* ScCoH₆ in F-43m, No. 216: DFT-PBEsol theoretical density 3.12 g cm⁻³
* ScAl₃CO₄ in R3m, No. 160: DFT-r2SCAN net magnetization 0.0 μB/atom
* dirubidium carbonate (Rb₂CO₃) in P6₃/mcm, No. 193: DFT-PBE theoretical density 3.54 g cm⁻³, energy relative to competing phases 73 meV per atom, E_coh 4.80 eV/atom; vs experimental value: Rb2CO3 (P21/c): density = 3.47 g/cm³
* BaLa₃Cr₃TiO₁₂ in Pmmm, No. 47: r2SCAN+U current spin polarization P (maximized over direction) 0.0 %, maximum altermagnetic spin splitting 0.00 eV, mean altermagnetic band splitting 0.000 eV
* Hf5Co4Te2 in I4/mmm: r2SCAN+rVV10 formation energy per atom -0.4 eV/atom
* CuVF₈ in P-1, No. 2: r2SCAN+U theoretical density 3.34 g cm⁻³, energy relative to competing phases 3 meV per atom
* Ca2MnRuO6 in P21/c: DFT-r2SCAN highest magnetic moment on any atom 2.83 μB, spontaneous magnetization 0.11 T, modulus of the electron spin polarization P(EF) 100 %, FM stabilisation energy against the most favourable competing order -77 meV per magnetic atom
* Rb₂FeCl₄ in I4/mmm, No. 139: r2SCAN+U+rVV10 net magnetization 0.0 μB/atom
* BiCdO₂F in P-1, No. 2: DFT-r2SCAN elastic shear modulus 18 GPa, tensile modulus 47 GPa
* CoCrO(AsO₄) in C2/c, No. 15: r2SCAN+U formation energy per atom -1.7 eV/atom
* dicopper telluride (Cu₂Te) in P2₁/c, No. 14: DFT-r2SCAN average volume per atom 20 Å^3/atom
* Sc₂Zr₃Sb₄ in P6₃/mcm, No. 193: DFT-r2SCAN highest magnetic moment on any atom 0.20 μB, spontaneous magnetization 0.03 T, modulus of the electron spin polarization P(EF) 4 %, FM stabilisation energy against the most favourable competing order 0.0 meV per magnetic atom
* NaBa₂GdTe₄ in I4/mmm, No. 139: r2SCAN+rVV10 net magnetization 0.0 μB/atom
* BeHfF₆ in Fm-3m, No. 225: DFT-HSE06 computed VBM–CBM gap 9.7 eV
* YBeO₂F in Cmcm, No. 63: DFT-r2SCAN average volume per atom 12 Å^3/atom
* Ni₆Fe₃Si₃O₁₆ in C2, No. 5, transition: Curie: r2SCAN linear response mean-field TC from linear-response exchange parameters 663 K, Weiss temperature from linear-response exchange parameters -164 K, magnon band width W_mag (linear-response method) 155 meV
* SrFe4Al8 in I4/mmm: DFT-r2SCAN net magnetization 0.6 μB/atom
* KCdSb in Pnma, No. 62: DFT-PBE average volume per atom 31 Å^3/atom
* LiTiPdAl in F-43m, No. 216: r2SCAN+rVV10 formation energy per atom -0.6 eV/atom
* lithium trifluoroberyllate (LiBeF₃) in Pnma, No. 62: r2SCAN0 computed Eg^dir 13.59 eV, theoretical density 3.28 g cm⁻³
* VCoNi₅ in Cm, No. 8: DFT-r2SCAN (remark: the magnetic order is undecided) highest magnetic moment on any atom 1.70 μB, spontaneous magnetization 0.52 T, modulus of the electron spin polarization P(EF) 28 %, FM stabilisation energy against the most favourable competing order 3.4 meV per magnetic atom
* MoIBr2 in Cmcm: r2SCAN+U+rVV10 formation energy per atom -0.7 eV/atom
* TaTe4 in P4/mcc: DFT-r2SCAN average volume per atom 30 Å^3/atom; vs experimental value: TaTe4 (P4cc): volume = 28.89 Å³/atom (diffraction)
* Na6Ge2O7 in P-421m: DFT-r2SCAN computed VBM–CBM gap 3.5 eV
* Th₃Zr₂Pt₅Sn₅ in R3m, No. 160: DFT-r2SCAN theoretical density 11.12 g cm⁻³, energy relative to competing phases 28 meV per atom, E_coh 6.07 eV/atom
* BaZnSn in P6₃/mmc, No. 194: r2SCAN+rVV10 formation energy per atom -0.6 eV/atom
* niobium(IV) iodide (NbI₄) in Cmc2₁, No. 36: DFT-HSE06 computed Eg^dir 0.96 eV
* AuCrS₂ in R-3m, No. 166: DFT-r2SCAN formation energy per atom -0.8 eV/atom
* RbEuBi in P4/nmm, No. 129: DFT-HSE06 computed Eg^dir 1.27 eV
* α-PbSnF4 in P4/nmm: DD-r2SCANH with spin-orbit coupling computed VBM–CBM gap 5.2 eV; vs experimental value: PbSnF4 (fluorite, Fm-3m): band gap = 3.5 eV (quenched to room temperature)
* LiIr3 in P63/mmc: DFT-r2SCAN average volume per atom 14 Å^3/atom; vs experimental value: LiIr3 (Imm2): volume = 13.57 Å³/atom (diffraction)
* Re₄Os₃Ir₃Al₁₀ in P4mm, No. 99: DFT-r2SCAN formation energy per atom -0.6 eV/atom